First-principles data

[r2SCAN, for one domain at 0 K] Sm3CuSnS7 (space group P63, hexagonal): absolute value of the piezoelectric charge constant d_33 along the c axis = 41.1 pC/N
[r2SCAN+rVV10] orthorhombic zinc chloride: ρ = 3.12 g/cm^3, energy relative to competing phases = -736 meV/atom, cohesive energy per atom = 2.86 eV atom⁻¹; vs experiment: density = 2.98 g/cm³ (δ, calculated from lattice parameters); ZnCl2 (phase not stated): cohesive energy = 2.73 eV per atom (heats of formation)
[GGA-PBE] ScTiRe2 (space group Fm-3m, cubic): heat of formation = -0.06 eV atom⁻¹
[PBEsol, from the optical spectrum] CaInSe2 (space group P4/nmm, tetragonal), wavelength: 633, thickness: 10: free-carrier plasma energy = 4.27 eV
[r²SCAN] Th3Al3Si (space group Imm2): magnetic moment per atom = 0.00 μB/atom
[HSE] Ac2O2(C4O4) (space group C2/m, monoclinic): calculated band gap = 4.15 eV
[r2SCAN+rVV10] Li2AuBi2 (space group I41/amd): volume = 24.0 Å³/atom
[HSE] rock salt silver bromide (space group Fm-3m, cubic): calculated band gap = 2.02 eV; vs experiment: band gap = 2.71 eV (indirect)
[r²SCAN] ilmenite-type TiSnO3 (space group R-3, rhombohedral): conduction-band effective mass = 1.86 mₑ
[GGA-PBEsol] SrCaAl2Ge2 (space group P-6m2, hexagonal): ρ = 3.90 g/cm^3, DOS at the Fermi level = 0.30 per eV per atom
[r2SCAN, initial state alone] antiperovskite SrPt3P, element: Pt: average platinum 4f7/2 XPS binding energy (initial-state estimate) = 70.98 eV, range of initial-state Pt 4f7/2 binding energies across sites = 0.45 eV
[r2SCAN+rVV10] Ca2P (space group R-3m, rhombohedral): smallest principal plasma frequency ħω_p = 1.64 eV, solar absorptance α_s (flat surface) = 73 %, quasi-static Q_LSPR (−ε_1/ε_2) at 633 nm = 0.00, reflectance (633 nm) = 23 %
[GGA-PBE] CsHfS2 (space group R-3m, rhombohedral): ρ = 6.24 g/cm^3, energy relative to competing phases = 129 meV/atom, cohesive energy per atom = 4.71 eV atom⁻¹, DOS at the Fermi level = 0.38 per eV per atom
[r²SCAN] LiRuIn2 (space group Fm-3m, cubic): volume = 16.9 Å³/atom; vs experiment: volume = 16.69 Å³/atom (diffraction)
[GGA-PBEsol] K2TlSbS3 (space group P213, cubic): magnetic moment per atom = 0.00 μB/atom
[HSE] K2CuGaP2 (space group Pmma, orthorhombic): calculated band gap = 0.18 eV
[r2SCAN+U] layered lithium chromium oxide: B_0 = 138 GPa, shear modulus G = 87 GPa, E-modulus = 216 GPa; vs experiment: bulk modulus = 161 GPa (powder, 300 K, synchrotron X-ray diffraction in a diamond anvil cell with neon)
[r²SCAN] Sr3O2(O2) (space group C2/m, monoclinic): magnetic moment per atom = 0.00 μB/atom
[r²SCAN] KGeBrCl2 (space group Pna21, orthorhombic): ρ = 2.88 g/cm^3, cohesive energy per atom = 3.09 eV atom⁻¹
[r²SCAN] PaIrGa2 (space group Cmcm, orthorhombic): magnetic moment per atom = 0.00 μB/atom
[r²SCAN] Pd2AuBi (space group Fm-3m): ρ = 14.10 g/cm^3, energy relative to competing phases = 25 meV/atom, cohesive energy per atom = 3.67 eV atom⁻¹, DOS at the Fermi level = 0.33 per eV per atom
[r²SCAN] PtSn2 (space group Pnnm, orthorhombic): magnetic moment per atom = 0.00 μB/atom
[PBE, from the Fermi surface] SrNiSn4 (space group Cmcm): average plasma frequency = 4.53 eV
[r²SCAN] Rb3GeF7 (space group P4/mbm, tetragonal): magnetic moment per atom = 0.00 μB/atom